Computed values

SevenNet-l3i5 (machine-learned potential) run on Co5Pd [R32], Fe dopant on a Co site (next to 9 Co and 3 Pd), 1 out of 20 finished: ΔE_sub = 0.20 eV
DFT (PBE) run on (001) B1 TaC surface, d_slab = 9.0 Å finished: average nearest-neighbor distance ⟨dNN⟩ = 2.138 Å, slab thickness between the outermost nuclei = 6.822 Å, minimum atomic pair distance r_min = 2.048 Å
DFT (PBEsol) run on (100) ordered Hf0.5Zr0.5O2 surface [Pmmn], d_slab = 5.4 Å (remark: doubtful: it includes the strain energy of another functional's geometry) finished: surface energy = 1.97 J/m^2
r2SCAN+rVV10 run on (100) Nb2CN surface [C2/m], d_slab = 20.0 Å finished: workfunction = 3.49 eV
DFT (LDA) run on antifluorite Mg2Ge [Fm-3m] finished: calculated energy of the lowest unoccupied state relative to the highest occupied state = 0.137 eV
DFT (LDA) run on CdAl2Se4 [C2] finished: calculated bandgap = 2.01 eV [measured: CdAl2Se4 (I-4): band gap 3.08 eV (13 K, optical energy gap)]
MACE-MPA-0 (machine-learned potential) run on MgCdZnO3 [P3m1] finished: frequency of the lowest Γ-point optical mode (negative values denote imaginary frequencies) = 98.74 1/cm
PBE+D3 run on (100) AlB2N2P surface [Imm2], d_slab = 6.7 Å finished: ionization potential (IP) = 4.27 eV